DFT results

Compound, Space group, System, Theory, Volume per atom [Å3/atom], experiment
ordered Sr1.75Ca1.25Cd, #99, -, DFT-r2SCAN, 41, -
CsHg2Br5 (cesium mercury bromide), #11, -, DFT-PBE, 40, volume 35.19 Å³/atom (diffraction)
V3Al, I4/m, -, DFT-r2SCAN, 14, -
Rb5I3BrCl, R3m, -, r2SCAN+rVV10, 44, -
MgVO3 (magnesium vanadium oxide), #148, -, DFT-PBEsol, 10, MgVO3 (Cmmm): volume 13.88 Å³/atom (diffraction)
K7TbTe2 (potassium terbium telluride), #166, -, r2SCAN+rVV10, 57, -
CsAuCl2 (cesium gold chloride), #140, -, DFT-r2SCAN, 35, -
SrAc2ThO6 (strontium actinium thorium oxide), #164, -, DFT-r2SCAN, 17, -
Cu3O2, I-42d, -, DFT-r2SCAN, 14, -
Zr2CrH6 (zirconium chromium hydride), #139, spin polarisation off, DFT-r2SCAN, 8, -
Li-Ca-Cd compound LiCa2Cd, #225, -, DFT-r2SCAN, 29, -
ScCoGe2, Immm, -, DFT-PBE, 16, ScCoGe2 (Pbam): volume 15.38 Å³/atom (diffraction)